Task: estimate the HSE result for the rubidium yttrium zirconium selenide Rb<sub>2</sub>Y<sub>2</sub>ZrSe<sub>6</sub> (space group C2/m).
Answer: computed minimum vertical gap between the valence and conduction bands 2.76 eV, computed SOC-corrected band gap 2.08 eV and computed lowest direct bandgap including spin-orbit interaction 2.63 eV

Task: estimate the HSE result for Cs2ZrBr4Cl2 (space group C2/m).
Answer: computed minimum vertical gap between the valence and conduction bands 4.00 eV and computed SOC-corrected band gap 3.94 eV

Q: What does HSE give for K2B4O5(OH)4·H2O (space group P-1)?
A: The computed minimum vertical gap between the valence and conduction bands is 7.15 eV and the computed SOC-corrected band gap is 7.10 eV.

Task: estimate the HSE result for Na2LiPaSe4 (space group P2/m).
Answer: computed minimum vertical gap between the valence and conduction bands 2.25 eV, computed SOC-corrected band gap 2.07 eV and computed lowest direct bandgap including spin-orbit interaction 2.09 eV

Task: estimate the HSE result for NaScGe2Cl8 (space group P-1).
Answer: computed minimum vertical gap between the valence and conduction bands 4.04 eV and computed SOC-corrected band gap 3.99 eV

Q: What does HSE give for the potassium vanadium fluoride K<sub>4</sub>VF<sub>6</sub> (space group R-3c)?
A: The computed minimum vertical gap between the valence and conduction bands is 3.21 eV.

Q: What does HSE give for BaPbIn2Br6 (space group R3)?
A: The computed minimum vertical gap between the valence and conduction bands is 2.81 eV, the computed SOC-corrected band gap is 2.51 eV and the computed lowest direct bandgap including spin-orbit interaction is 2.53 eV.

Task: estimate the HSE result for TlCaTiCl6 (space group C2/c).
Answer: computed minimum vertical gap between the valence and conduction bands 2.65 eV and computed SOC-corrected band gap 2.61 eV

Q: What does HSE give for the cesium barium lead fluoride Cs<sub>2</sub>BaPbF<sub>6</sub> (space group Fm-3m)?
A: The computed minimum vertical gap between the valence and conduction bands is 6.09 eV, the computed SOC-corrected band gap is 5.48 eV and the computed lowest direct bandgap including spin-orbit interaction is 5.54 eV.

Task: estimate the HSE result for the sodium magnesium hydride Na<sub>3</sub>Mg<sub>2</sub>H<sub>7</sub> (space group I4/mmm).
Answer: computed minimum vertical gap between the valence and conduction bands 4.43 eV and computed SOC-corrected band gap 4.21 eV

Q: What does HSE give for the barium lanthanum uranium oxide Ba<sub>2</sub>LaUO<sub>6</sub> (space group R-3)?
A: The computed minimum vertical gap between the valence and conduction bands is 3.95 eV.

Q: What does r²SCAN+rVV10 give for CsSbH2Br8 (space group P-1)?
A: The computed minimum vertical gap between the valence and conduction bands is 1.31 eV and the computed SOC-corrected band gap is 1.28 eV.

Q: What does HSE give for HgZnSe2 (space group R3m)?
A: The computed minimum vertical gap between the valence and conduction bands is 0.76 eV, the computed SOC-corrected band gap is 0.62 eV and the computed lowest direct bandgap including spin-orbit interaction is 0.62 eV.

Q: What does HSE give for the copper cobalt chromium oxide CuCoCrO<sub>4</sub> (space group P4<sub>1</sub>22)?
A: The computed minimum vertical gap between the valence and conduction bands is 1.27 eV.

Q: What does HSE give for the lead manganese plutonium oxide Pb<sub>2</sub>MnPuO<sub>6</sub> (space group C2/m)?
A: The computed minimum vertical gap between the valence and conduction bands is 2.80 eV.

Q: What does HSE give for the niobium vanadium cobalt silicide NbVCo<sub>2</sub>Si<sub>2</sub> (space group Pm)?
A: The computed minimum vertical gap between the valence and conduction bands is 1.51 eV and the computed SOC-corrected band gap is 1.44 eV.

Task: estimate the HSE result for T-YTaO4 (space group I41/a).
Answer: computed minimum vertical gap between the valence and conduction bands 6.38 eV, computed SOC-corrected band gap 6.08 eV and computed lowest direct bandgap including spin-orbit interaction 6.36 eV
As measured, YTaO4 (C2/c) has an optical gap of 5.0 eV (single crystal, absorption edge from Tauc plots of polarized transmittance). As measured, YTaO4 (phase not stated) has an optical gap of 5.2 eV (luminescence excitation spectrum).

Task: estimate the HSE result for the strontium carbide Sr<sub>2</sub>C<sub>3</sub> (space group Fdd2).
Answer: computed minimum vertical gap between the valence and conduction bands 2.26 eV and computed SOC-corrected band gap 1.70 eV

Q: What does HSE give for K<sub>2</sub>TeS<sub>4</sub> (space group C2/m)?
A: The computed minimum vertical gap between the valence and conduction bands is 2.45 eV, the computed SOC-corrected band gap is 2.35 eV and the computed lowest direct bandgap including spin-orbit interaction is 2.43 eV.

Task: estimate the HSE result for CsPH (space group P1).
Answer: computed minimum vertical gap between the valence and conduction bands 2.87 eV and computed SOC-corrected band gap 2.70 eV

Q: What does r²SCAN give for the mercury gallium aluminum sulfide HgGaAlS<sub>4</sub> (space group I-4)?
A: The computed minimum vertical gap between the valence and conduction bands is 2.39 eV and the computed SOC-corrected band gap is 2.38 eV.

Q: What does r²SCAN+rVV10 give for the sodium silver lanthanum chloride NaAg<sub>2</sub>LaCl<sub>6</sub> (space group R-3)?
A: The computed minimum vertical gap between the valence and conduction bands is 3.80 eV.

Task: estimate the HSE result for monoclinic Sr<sub>2</sub>ZnWO<sub>6</sub>.
Answer: computed minimum vertical gap between the valence and conduction bands 4.77 eV, computed SOC-corrected band gap 4.50 eV and computed lowest direct bandgap including spin-orbit interaction 4.63 eV

Task: estimate the HSE result for KAsO<sub>3</sub> (space group P-1).
Answer: computed minimum vertical gap between the valence and conduction bands 5.37 eV and computed SOC-corrected band gap 5.37 eV